DFT (LDA) gives the (11-20) surface of LaY (P-6m2) (5.3 Å film) a density of states N(E) averaged over approximately E_F ± 0.2 eV of 1.949 states/eV per atom.
HSE06@PBE predicts that a sheet of SnPtS2Se2 (Pm) (3-layer slab) (remark: doubtful) has a conduction band minimum below the vacuum level of 4.30 eV.
r2SCAN+SOC gives the W2MoGe2Si4(100) surface (Fmm2) (9.2 Å slab) an electron work function of 4.36 eV.
WC gives the CaBe2As2(11-20) surface (P-3m1) (5.8 Å slab) a valence band maximum below the vacuum level of 4.21 eV.
DFT-PBE gives a neutral Ta-site vacancy in HfTaNbC3 (P3m1) (cell size N_atoms = 24) a mean outward displacement of first-shell atoms from the defect site of 0.060 angstrom and a largest host-atom relaxation distance of 0.080 angstrom.
SevenNet-0 (machine-learned potential) predicts that a neutral Ga-on-N antisite (site 1 of 3) in GaAl5N6 (P31m) (36-atom cell, from the pure elements) has a formation energy E_f of 8.98 eV.
SevenNet-0 (machine-learned potential) predicts that the Nb3Co8(100) surface (C2/m) (12.0 Å slab) has a surface energy σ of 2.16 J/m².
MACE-MPA-0 (machine-learned potential) gives Ni substituting for Fe in Co2FeSi (Fm-3m) (1 in 8) a substitutional energy of 0.22 eV.
DFT-PBE gives the PdNi2(10-10) surface (P-3m1) (6.9 Å slab) a density of states N(E) averaged over approximately E_F ± 0.2 eV of 1.659 states/eV per atom, a degree of spin polarisation around E_F of -76.09 % and a largest atomic spin magnetic moment of 0.856 Bohr magnetons.
MACE-MPA-0 (machine-learned potential) predicts that the ZrV2N3(10-10) surface (P-3m1) (5.2 Å slab) has a surface energy σ of 1.69 J/m².
DFT (r2SCAN) predicts that rock-salt ytterbium telluride has a lattice constant a of 6.275 angstrom, a D_calc of 8.081 g/cm³, an average nearest-neighbor distance of 3.138 angstrom and a shortest interatomic distance d_min of 3.138 angstrom. As measured, it has a = 6.375 Å (rock salt).
r2SCAN+D4 predicts that a neutral Se-site vacancy (site 2 of 3) in In3GaSe3S (P3m1) (supercell size: 32 atoms, reference: pure elements) (remark: doubtful: it includes the strain energy of another functional's geometry) has a formation energy E_f of 3.46 eV.
r2SCAN+D3(BJ) gives Ga2NAs (Pmc21) a density of states N(E) averaged over approximately E_F ± 0.4 eV of 0.034 states/eV per atom.
DFT-PBE gives a neutral monovacancy in hcp silver (cell size N_atoms = 36) (remark: doubtful) a density of states N(E) averaged over approximately E_F ± 0.4 eV of 0.290 states/eV per atom.
DFT-PBEsol predicts that RbKSe3 (Cm) has a volume of 30.6 Å³ per atom.
DFT-PBEsol gives ordered Mg0.5Zn0.5O (P3m1) a volume of 11.8 Å³ per atom.
SevenNet-0 (machine-learned potential) predicts that the KNi2Se2(100) surface (I4/mmm) (5.8 Å slab) has a surface energy σ of 0.13 J/m².
DFT-PBE gives the zinc-blende indium phosphide(110) surface (12.6 Å slab) a conduction band minimum below the vacuum level of 4.19 eV. In the lab, it shows an electron affinity of 4.4 eV ((110) face, derived from the photoelectric threshold).
DFT-PBE predicts that the (110) surface of LiH (Fm-3m) (14.2 Å film) has an extent of the slab's atomic coordinates along the surface normal of 12.67 angstrom and a shortest interatomic distance d_min of 1.877 angstrom.
PBE+D3 gives the (0001) surface of beta-Si3N4 (P63/m) (7.3 Å film) a valence band maximum below the vacuum level of 5.76 eV.
DFT-PBE predicts that Y3Sc4N7 (R3m) has a lattice constant a of 3.317 angstrom and a lattice constant c of 56.82 angstrom.
r2SCAN+D3(BJ) gives As incorporated on the Se sublattice (site 7 of 7) in Zr2Pt3S3Se7 (P3m1) (dopant: As, 14.3%) a lattice constant a of 3.704 angstrom, a lattice constant c of 27.07 angstrom, an average distance from the impurity site to the 3 nearest atoms of 2.469 angstrom and an atomic volume change ΔΩ/Ω_0 of -2.019 %.
DFT-PBEsol predicts that Te incorporated on the I sublattice in CsCl-type potassium iodide (1/16 substitution) has a substitutional energy of 2.67 eV.
PET-OMat-S (machine-learned potential) predicts that SnBiSbTe4 (R3m) (remark: doubtful: it includes the strain energy of another functional's geometry) has a heat of formation of -0.21 eV per atom.
DFT-PBE predicts that a neutral Zn-site vacancy in C15 ZrZn2 (supercell of 24 atoms, under zinc-rich conditions) has a formation energy E_f of 1.77 eV.
PET-OMAD-S (machine-learned potential) predicts that a neutral Al vacancy in MgAlB4 (Immm) (24-atom cell, from the pure elements) has a formation energy E_f of 1.79 eV.
DFT (LDA) predicts that TiCuAl4 (I-4m2) has a density of states N(E) averaged over approximately E_F ± 0.4 eV of 0.416 states/eV per atom.
r2SCAN+SOC predicts that ZrS (zirconium monosulfide) (P63/mmc) (remark: doubtful: it includes the strain energy of another functional's geometry) has a heat of formation of -1.78 eV per atom.
DFT-PBEsol gives rock-salt AgCl (Fm-3m) a mean electronic dielectric constant ε_∞ of 5.470, a directionally averaged long-wavelength refractive index of 2.339 and a refractive index difference n_e − n_o of 0.000. Experiment gives it an electronic permittivity of 4 and a refractive index of 1.9803 (at 10000 nm, 297.05 K).
DFT-PBEsol gives a neutral Al-site vacancy (next to 8 Al and 4 Ti) in Ti2TaAl5 (P4/mmm) (supercell size: 32 atoms, reference: pure elements) a formation energy E_f of 2.13 eV.
r2SCAN+rVV10 predicts that neutral Ge on the Si site in ordered Ge1.5Si1.5N4 (R-3m) (supercell size: 28 atoms, reference: pure elements) (remark: doubtful: it includes the strain energy of another functional's geometry) has a formation energy E_f of 2.65 eV.
r2SCAN+D4 predicts that a sheet of Bi2Sb2SeTe5 (Pm) (2-layer slab) has a computed energy band gap of 0.62 eV.